* cubic perovskite BaFeO<sub>3</sub>: r²SCAN+U net magnetic moment μ 0.80 Bohr magnetons per atom; vs experiment: saturation moment per atom = 0.7 μB (cubic perovskite, powder, in a saturating field, magnetisation)